According to PBEsol, the (11-20) surface of CdHgTe2 (P3m1) (4.6 Å film) has a γ_surf of 0.17 J m⁻².
According to HSE06@PBE, In2AlAs3 (P3m1) has a calculated E_g^dir of 0.904 eV.
According to r2SCAN, the (10-10) surface of BaTaS3 (P63/mmc) (5.9 Å film) has a calculated energy band gap of 0.00 eV.
According to LDA, the (010) surface of monoclinic TiPdSi2 (P21/m, monoclinic) (3.5 Å film) (remark: doubtful: it includes the strain energy of another functional's geometry) has a γ_surf of 1.78 J m⁻².
At the optB88-vdW level, the (11-20) surface of rhombohedral ordered Sr0.2Ca0.8S (R-3m, rhombohedral) (8.1 Å film) shows a valence band maximum below the vacuum level of 4.32 eV.
At the PBE level, the (111) surface of awaruite (Ni3Fe) (6.1 Å film) shows a magnetic moment per atom of 1.29 μB/atom.
According to r2SCAN, the (100) surface of tetragonal InGa2P2Sb (I-4m2, tetragonal) (8.2 Å film) has a valence band maximum below the vacuum level of 4.90 eV.
At the LDA level, the neutral aluminum vacancy (V_Al) (site 2 of 3) in trigonal ordered Ga0.25Al0.75N (P3m1, trigonal) (32-atom cell) shows an average outward movement of the atoms coordinating the defect site of 0.218 Å and a largest host-atom relaxation distance of 0.225 Å.
At the PBEsol level, the neutral aluminum vacancy (V_Al) in CaF2-type PtAl2 (48-atom cell) shows a density of states within about 0.4 eV of the Fermi energy of 0.388 states/eV per atom.
According to PBE, orthorhombic AlGa3As2N2 (Fmm2, orthorhombic) has a density of states within about 0.4 eV of the Fermi energy of 0.116 states/eV per atom and a mixing energy relative to Ga2AsN and Al2AsN in the P-4m2 structure of -4.455 meV per atom.
At the r2SCAN level, V2CN (P4/mmm) shows a density of states within about 0.2 eV of the Fermi energy of 0.658 states/eV per atom and a mean Fermi velocity ⟨v_F⟩ of 4.656 10⁵ m/s.
At the PBEsol level, D03 Fe3Si shows a magnetic moment per atom of 1.21 μB/atom. Measurements on Fe3Si (Fm-3m) find a saturation moment per atom of 1.2 μB (saturation magnetization).
According to PBE, triclinic Zn4SnGeSi2N8 (P1, triclinic) has a mean atomic volume of 11.6 A^3/atom.
At the LDA level, the (111) surface of purple plague (AuAl2) (Fm-3m) (3.5 Å film) shows a density of states within about 0.2 eV of the Fermi energy of 0.402 states/eV per atom.
At the HSE06@PBE level, Ge5SiN8 (Pm) shows a calculated largest energy gap near the Fermi level of 3.712 eV and a calculated energy gap between occupied and unoccupied states of 3.712 eV.
At the PBE level, the (100) surface of Sr2CuO3 (Immm) (3.6 Å film) shows an avg. NN distance r_NN of 2.092 Å, a geometric slab thickness excluding atomic radii of 2.420 Å and a smallest interatomic separation of 1.940 Å.
At the r2SCAN+rVV10 level, the (110) surface of rock-salt TaC (Fm-3m) (6.3 Å film) shows a vacuum work function of 4.24 eV. Experiment gives TaC (Fm-3m) a work function of 3.8 eV.
According to BLYP, orthorhombic CuSn4 (Ccce, orthorhombic) has a calculated energy band gap of 0.00 eV.
According to PBE, the (100) surface of orthorhombic ordered Zr0.5Ti0.5O2 (Pmn21, orthorhombic) (5.9 Å film) has a valence band maximum below the vacuum level of 7.50 eV.
According to PBE+D3(BJ), a two-dimensional structure of 3R-NbS2 (1 layer) has a cleavage energy of 0.55 J m⁻².
According to PBEsol, the (110) surface of tetragonal Ta3Mo3N4 (P4mm, tetragonal) (6.4 Å film) has a density of states within about 0.2 eV of the Fermi energy of 0.578 states/eV per atom.
According to PBEsol, a neutral Ge vacancy in Pt3PdGeSi3 (Pm) (32-atom cell) has a density of states within about 0.4 eV of the Fermi energy of 0.250 states/eV per atom.
According to PBE, monoclinic ordered In0.5Ga1.5O3 (Cm, monoclinic) (remark: doubtful: it includes the strain energy of another functional's geometry) has a formation energy of -1.71 eV atom⁻¹.
At the rev-vdW-DF2 level, a two-dimensional structure of hexagonal BAs (P-6m2, hexagonal) (4 layers) (remark: doubtful) shows a valence band maximum below the vacuum level of 5.17 eV.
At the r2SCAN level, 2H-TaS2 (P63/mmc, hexagonal) shows a density of states within about 0.2 eV of the Fermi energy of 0.722 states/eV per atom.
According to PBEsol, the (110) surface of tetragonal AuGaAl (P4mm, tetragonal) (12.9 Å film) has a vacuum work function of 4.66 eV.
According to LDA, the (11-20) surface of InAlNSb (R3m) (7.7 Å film) has an electron affinity of 4.66 eV.
According to PBEsol, the (11-20) surface of eta-Hf3N2 (R-3m, rhombohedral) (11.2 Å film) has a density of states within about 0.2 eV of the Fermi energy of 0.461 states/eV per atom.
At the PBEsol level, a (001) thin film of FeMoSi2 (about 9 Å thick (on the ordered crystal's own axes), with Ta for the outermost Mo) shows an avg. NN distance r_NN of 2.339 Å, a thickness between the outermost atoms of 7.982 Å and a substituent–host nearest-neighbor distance in the film of 2.445 Å.
At the HSE06 level, the (100) surface of CrTaO4 (Pmn21) (9.1 Å film) shows a largest single-site spin moment (m_max) of 2.383 Bohr magnetons.
At the PBEsol level, the (100) surface of rutile VO2 (P42/mnm) (11.3 Å film) shows a density of states within about 0.2 eV of the Fermi energy of 0.473 states/eV per atom and a largest single-site spin moment (m_max) of 1.262 Bohr magnetons.
At the PBEsol level, the (100) surface of orthorhombic IrPtGe2 (Pmn21, orthorhombic) (3.7 Å film) shows a γ_surf of 1.25 J m⁻².